First-principles data

Q: What does a Pourbaix diagram (r2SCAN+U, with tabulated energies of ions and oxides) give for BiMnTaO<sub>6</sub> in P-31c, #163?
A: The maximum fraction of atoms other than O and H dissolved or released as gas at pH 0 between 1.23 and 1.8 V is 33 %, the volume of oxygen-bearing solid products relative to the original volume at the maximum Pourbaix decomposition energy (pH 0, 1.23 to 1.8 V) is 0.7 and the highest energy above the Pourbaix hull at pH 0 for potentials from 1.23 to 1.8 V is 0.11 eV/atom.

Task: estimate the a Pourbaix diagram (r2SCAN+U, with tabulated energies of ions and oxides) result for NiAs2O6 in P-31m.
Answer: maximum fraction of atoms other than O and H dissolved or released as gas at pH 0 between 1.23 and 1.8 V 100 %, volume of oxygen-bearing solid products relative to the original volume at the maximum Pourbaix decomposition energy (pH 0, 1.23 to 1.8 V) 0.0 and highest energy above the Pourbaix hull at pH 0 for potentials from 1.23 to 1.8 V 0.13 eV/atom

Task: estimate the a Pourbaix diagram (r2SCAN+U, with tabulated energies of ions and oxides) result for MnSn<sub>2</sub>O<sub>6</sub> in P4<sub>2</sub>/mnm, #136.
Answer: maximum fraction of atoms other than O and H dissolved or released as gas at pH 0 between 1.23 and 1.8 V 33 %, volume of oxygen-bearing solid products relative to the original volume at the maximum Pourbaix decomposition energy (pH 0, 1.23 to 1.8 V) 0.7 and highest energy above the Pourbaix hull at pH 0 for potentials from 1.23 to 1.8 V 0.11 eV/atom

Q: What does a Pourbaix diagram (r2SCAN+U, with tabulated energies of ions and oxides) give for CoTeO<sub>4</sub> in P2<sub>1</sub>/c, #14?
A: The maximum fraction of atoms other than O and H dissolved or released as gas at pH 0 between 1.23 and 1.8 V is 100 %, the volume of oxygen-bearing solid products relative to the original volume at the maximum Pourbaix decomposition energy (pH 0, 1.23 to 1.8 V) is 0.0 and the highest energy above the Pourbaix hull at pH 0 for potentials from 1.23 to 1.8 V is 0.09 eV/atom.

Q: What does a Pourbaix diagram (r2SCAN+U, with tabulated energies of ions and oxides) give for wolframite-type NiMoO<sub>4</sub> in P2/c, #13?
A: The maximum fraction of atoms other than O and H dissolved or released as gas at pH 0 between 1.23 and 1.8 V is 100 %, the volume of oxygen-bearing solid products relative to the original volume at the maximum Pourbaix decomposition energy (pH 0, 1.23 to 1.8 V) is 0.0 and the highest energy above the Pourbaix hull at pH 0 for potentials from 1.23 to 1.8 V is 0.14 eV/atom.

Q: What does a Pourbaix diagram (r2SCAN+U, with tabulated energies of ions and oxides) give for CoTa<sub>2</sub>O<sub>6</sub> in P4<sub>2</sub>/mnm, #136?
A: The maximum fraction of atoms other than O and H dissolved or released as gas at pH 0 between 1.23 and 1.8 V is 33 %, the volume of oxygen-bearing solid products relative to the original volume at the maximum Pourbaix decomposition energy (pH 0, 1.23 to 1.8 V) is 0.8 and the highest energy above the Pourbaix hull at pH 0 for potentials from 1.23 to 1.8 V is 0.07 eV/atom.

Q: What does a Pourbaix diagram (r2SCAN+U, with tabulated energies of ions and oxides) give for HfNiO6W in P4_2nm, No. 102?
A: The maximum fraction of atoms other than O and H dissolved or released as gas at pH 0 between 1.23 and 1.8 V is 67 %, the volume of oxygen-bearing solid products relative to the original volume at the maximum Pourbaix decomposition energy (pH 0, 1.23 to 1.8 V) is 0.5 and the highest energy above the Pourbaix hull at pH 0 for potentials from 1.23 to 1.8 V is 0.14 eV/atom.